Cr2Nb2C3 [I4/mmm] was studied in DFT (PBE), where its density of states within about 0.2 eV of the Fermi level equals 0.902 states/eV per atom, its spin polarisation near the Fermi level equals 38.28 % and its largest spin moment on one atom equals 0.789 μB.

rock-salt zirconium nitride [Fm-3m] (at p = 4 GPa) was studied in DFT (PBEsol), where its density of states within about 0.2 eV of the Fermi level equals 0.321 states/eV per atom, its mean Fermi velocity equals 10.47 10⁵ m/s, its Drude plasma energy (mean over directions) equals 9.057 eV and its resistivity times mean free path, ρλ (mean over directions) equals 6.488 10⁻¹⁶ Ω m². As measured, ZrN (Fm-3m) has a plasma energy of 7.66 eV (film, 295 K, Drude-Lorentz fit to published optical spectra).

Within DFT (PBEsol), KSbO2S [P4mm] (remark: doubtful) is found to have a density of states within about 0.2 eV of the Fermi level of 0.350 states/eV per atom.

the Ag-Cu-In compound AgCuIn [I4mm] (+1% [001] uniaxial strain) was studied in DFT (PBEsol), where its density of states within about 0.2 eV of the Fermi level equals 0.253 states/eV per atom, its mean Fermi velocity equals 11.75 10⁵ m/s, its energy relative to the unstrained cell equals 0.362 meV/atom and its uniaxial stress, positive in tension equals 0.410 GPa.

siderite (FeCO3) [R-3c] (-1.6% biaxial strain in the (0001) plane) was studied in LAK, where its density of states within about 0.2 eV of the Fermi level equals 0.833 states/eV per atom, its spin polarisation near the Fermi level equals -100 % and its largest spin moment on one atom equals 3.685 μB. In the lab, unstrained FeCO3 (calcite type, R-3c) shows an ordered moment of 5 μB (for Fe, neutron diffraction).

LaFeO3 (lanthanum ferrite) [Pm-3m] (with the lattice vectors of LaAlO3) was studied in r2SCAN meta-GGA, where its density of states within about 0.2 eV of the Fermi level equals 0.328 states/eV per atom, its spin polarisation near the Fermi level equals -41.76 % and its largest spin moment on one atom equals 3.351 μB. As measured, unstrained LaFeO3 (orthorhombic perovskite, Pnma) has an ordered moment of 3.9 μB (for Fe).

Within DFT-LDA, the Ti-Al compound Ti3Al5 [P4/mmm] (with the lattice vectors of Mo3Al5) is found to have a density of states within about 0.2 eV of the Fermi level of 0.598 states/eV per atom.

Ti6GaBSb [P-6] was studied in WC, where its density of states within about 0.2 eV of the Fermi level equals 0.683 states/eV per atom.

HgGeBi2 [P3m1] was studied in DFT (PBE), where its density of states within about 0.2 eV of the Fermi level equals 0.476 states/eV per atom and its mean Fermi velocity equals 4.491 10⁵ m/s.

fcc chromium was studied in TPSS, where its density of states within about 0.2 eV of the Fermi level equals 1.730 states/eV per atom, its mean Fermi velocity equals 3.323 10⁵ m/s and its energy relative to the bcc structure equals 427.0 meV/atom.

Within PBE+D3(BJ), L10 AuAg (+1.5% [100] uniaxial strain) is found to have a density of states within about 0.2 eV of the Fermi level of 0.266 states/eV per atom, a mean Fermi velocity of 12.56 10⁵ m/s, an energy relative to the unstrained cell of 1.112 meV/atom and a uniaxial stress, positive in tension of 1.160 GPa.

Within revTPSS, VNbCN [P4/mmm] is found to have a density of states within about 0.2 eV of the Fermi level of 0.541 states/eV per atom and a mean Fermi velocity of 5.297 10⁵ m/s.

hafnium tantalum niobium nitride (HfTaNb2N4) [P3m1] (with the lattice vectors of TiTaNb2N4) was studied in rev-vdW-DF2, where its density of states within about 0.2 eV of the Fermi level equals 0.243 states/eV per atom.

VSn2S3Se3 [P3m1] was studied in DFT-LDA, where its density of states within about 0.2 eV of the Fermi level equals 0.271 states/eV per atom, its spin polarisation near the Fermi level equals 61.47 % and its largest spin moment on one atom equals 1.097 μB.

Ti4TeO3 [P-6m2] was studied in PBE+U, where its density of states within about 0.2 eV of the Fermi level equals 0.988 states/eV per atom.

the Ti-Co-Pt-Al compound TiCoPtAl [Pmmm] (-0.8% (001) biaxial strain) was studied in DFT (PBEsol), where its density of states within about 0.2 eV of the Fermi level equals 0.745 states/eV per atom, its mean Fermi velocity equals 3.145 10⁵ m/s, its spin polarisation near the Fermi level equals 24.65 % and its largest spin moment on one atom equals 0.844 μB.

the Nb-Mo-Al compound Nb3Mo3Al2 [Pmm2] (+1.6% [100] uniaxial strain) was studied in revPBE, where its density of states within about 0.2 eV of the Fermi level equals 0.946 states/eV per atom.

SiPb [I-4m2] was studied in DFT (PBEsol), where its density of states within about 0.2 eV of the Fermi level equals 0.464 states/eV per atom and its mean Fermi velocity equals 11.96 10⁵ m/s.

the Pt-Ti compound PtTi2 [Fm-3m] was studied in SCAN, where its density of states within about 0.2 eV of the Fermi level equals 0.864 states/eV per atom.

cobalt tungsten silicide (CoWSi2) [P4/mmm] was studied in DFT-LDA, where its density of states within about 0.2 eV of the Fermi level equals 0.638 states/eV per atom and its mean Fermi velocity equals 4.540 10⁵ m/s.

Within PW91, a 2D form of AuGaSSe is found to have a density of states within about 0.2 eV of the Fermi level of 0.636 states/eV per atom.

ordered Hf0.5Zr0.25Ti0.25N [P2/m] was studied in revPBE, where its density of states within about 0.2 eV of the Fermi level equals 0.354 states/eV per atom.

Within rVV10, zinc lead sulfide (ZnPbS2) [P4/nmm] (at p = 2 GPa) is found to have a density of states within about 0.2 eV of the Fermi level of 0.220 states/eV per atom.

Within DFT (PBEsol), the Pt-Bi compound Pt2Bi3 [P63/mmc] is found to have a density of states within about 0.2 eV of the Fermi level of 0.480 states/eV per atom.